Calculated properties

Crystal & Space group & System & observed & Functional & Remark & Highest zone-center phonon [cm⁻¹] \\
\hline
Pb$_2$ZrTiO$_6$ (lead zirconium titanium oxide) & Cm & - & - & MACE-MPA-0+D3(BJ) (machine-learned potential) & without LO-TO splitting & 710 \\
Sn3CGe2 & Cm & - & - & PET-MAD-S 1.6 (machine-learned potential) & without LO-TO splitting & 534 \\
In1 Sb1 Se2 Te1 & R3m & - & - & PET-OMAD-S+D3(BJ) (machine-learned potential) & without LO-TO splitting & 192 \\
intermetallic PtCuAl$_3$ & P3m1 & under biaxial strain of +2% in the (0001) plane, other dimensions fixed & - & r2SCAN & without LO-TO splitting & 366 \\
hexagonal close-packed Pd & - & - & - & PBE & without LO-TO splitting & 206 \\
C2 Si1 Ti1 & P3m1 & under biaxial strain of +1.5% in the (0001) plane, other dimensions fixed & - & PBEsol & without LO-TO splitting & 698 \\
antifluorite Mg$_2$Pb & - & biaxial ε$_∥$ = -0.75%, (001) plane & - & PET-OMat-S (machine-learned potential) & without LO-TO splitting & 200 \\
wurtzite InSb & P6$_3$mc & - & InSb (zinc blende, F-43m): highest zone-centre phonon = 180 cm⁻¹ (Raman spectroscopy) & LDA & without LO-TO splitting & 182 \\
Cu4 H1 N1 & P$\bar{4}$3m & biaxial ε$_∥$ = +2.4%, (001) plane & - & PBE+D3 & without LO-TO splitting & 1350 \\
NaAuSe (sodium gold selenide) & P4/nmm & - & - & PET-MAD-S 1.6 (machine-learned potential) & without LO-TO splitting & 157 \\
cubic perovskite BaZrO$_3$ & - & at a pressure of 6 GPa & BaZrO3 (cubic perovskite, Pm-3m) at ambient pressure: highest zone-centre phonon = 520 cm⁻¹ (ceramic, IR spectroscopy) & SevenNet-0 (machine-learned potential) & without LO-TO splitting & 519 \\
C1 Si1 & P3m1 & biaxial ε$_∥$ = +0.75%, (0001) plane & unstrained C1 Si1 (3-layer polytype, F-43m): highest zone-centre phonon = 795 cm⁻¹ (Raman) & PBE & without LO-TO splitting & 901 \\
YNbO4 & P-4m2 & - & YNbO4 (M fergusonite (monoclinic), C2/c): highest zone-centre phonon = 832 cm⁻¹ (Raman-active modes only, Raman spectroscopy) & PBE & without LO-TO splitting & 624 \\
Ge1 Si1 & P$\bar{6}$m2 & under biaxial strain of -1.5% in the (10$\bar{1}$0) plane, other dimensions fixed & Si0.5Ge0.5 (diamond-type random alloy, Fd-3m): highest zone-centre phonon = 490 cm⁻¹ (film, 300 K, Raman scattering) & MACE-MPA-0 (machine-learned potential) & without LO-TO splitting & 421 \\
InGa$_2$N$_3$ (indium gallium nitride) & Imm2 & - & - & r2SCAN & without LO-TO splitting & 665 \\
WMoTe$_4$ (tungsten molybdenum telluride) & P$\bar{6}$m2 & at a pressure of 6 GPa & - & rev-vdW-DF2 & without LO-TO splitting & 294 \\